Calculated properties

With r²SCAN, we obtain for AlPt₄Sc (space group I4/mmm) a volume of 15.4 Å³/atom.
Calculations on La5PtGa3P (space group Imm2) with r²SCAN yield a volume of 27.7 Å³/atom.
Calculations on Ga₂LaP₃ (space group Cmc2₁) with r2SCAN+rVV10 yield a volume of 23.9 Å³/atom.
With r2SCAN+rVV10, we obtain for Sn₄Pb₂SrBa₂ (space group C2/m) a volume of 35.0 Å³/atom.
With r2SCAN+U, we obtain for AlInNi₂O₅ (space group C2/m) a volume of 10.5 Å³/atom.
With r²SCAN, we obtain for ZrY₂O₅ (space group Pnma) a volume of 11.8 Å³/atom.
Calculations on ZnGeN₂H₆S₆ (space group I2₁2₁2₁) with HSE yield a volume of 28.2 Å³/atom.
Calculations on Pr2RhPt3 (space group R-3m) with r²SCAN yield a volume of 19.4 Å³/atom.
Calculations on Zn₂Mn (space group I4/mmm) with r²SCAN yield a volume of 14.2 Å³/atom.
Calculations on Pt₅Ti₃ (space group Ibam) with r²SCAN yield a volume of 15.4 Å³/atom. Experimentally, it has a volume of 15.21 Å³/atom (diffraction).
With r2SCAN+rVV10, we obtain for AgAs₃ (space group I4̄2d) a volume of 24.1 Å³/atom.
With r2SCAN+rVV10, we obtain for ZrAs2Se5 (space group Pnma) a volume of 24.1 Å³/atom.
Calculations on AgCoGe (space group P2₁/c) with r²SCAN yield a volume of 14.8 Å³/atom.
Calculations on Ta₉Os₇Cu₂Li₁₄O₄₈ (space group R3) with r2SCAN+U yield a volume of 10.4 Å³/atom.
With r2SCAN+rVV10, we obtain for Sc₂SiTe₅ (space group C2/m) a volume of 31.3 Å³/atom.
Calculations on Mo₃NiTe₃ (space group C2/m) with vdW-DF-cx yield a volume of 21.3 Å³/atom.
With r²SCAN, we obtain for In₉B (space group C2/m) a volume of 24.3 Å³/atom.
With r2SCAN+U+rVV10, we obtain for VCuO₃ (space group R3c) a volume of 9.9 Å³/atom.
With r²SCAN, we obtain for YFe2BeSi (space group I4mm) a volume of 14.6 Å³/atom.
Calculations on La3Co14Ir (space group P-62m) with r²SCAN yield a volume of 15.0 Å³/atom.
Calculations on Ag₂SbXeF₁₁ (space group C2/c) with r2SCAN+rVV10 yield a volume of 15.3 Å³/atom.
Calculations on Ir₂SnO₇ (space group P2₁/c) with r2SCAN+rVV10 yield a volume of 11.0 Å³/atom.
With r²SCAN, we obtain for ScMgN (space group P4/nmm) a volume of 15.0 Å³/atom.
With r2SCAN+rVV10, we obtain for HBO2 (space group Iba2) a volume of 6.8 Å³/atom. When HBO2 (P21/c) is measured, the volume is 8.79 Å³/atom (183 K, diffraction).
Calculations on Mn₂CrGeC (space group Cmcm) with r²SCAN yield a volume of 12.0 Å³/atom.
With r2SCAN+rVV10, we obtain for YAl3S6 (space group I41/amd) a volume of 20.3 Å³/atom.
Calculations on Cr2MnGe (space group P4/nmm) with r²SCAN yield a volume of 14.2 Å³/atom.
With r²SCAN, we obtain for Ta₇C (space group C2/m) a volume of 16.7 Å³/atom.
Calculations on PtBiO₄ (space group Pna2₁) with r2SCAN+rVV10 yield a volume of 12.3 Å³/atom.
Calculations on WIrSe₅ (space group P3̄m1) with r2SCAN+rVV10 yield a volume of 20.8 Å³/atom.
Calculations on Sc6Si (space group P-3m1) with r²SCAN yield a volume of 23.4 Å³/atom.
Calculations on ZnCu₂O₄ (space group I4₁/amd) with r2SCAN+U yield a volume of 10.9 Å³/atom.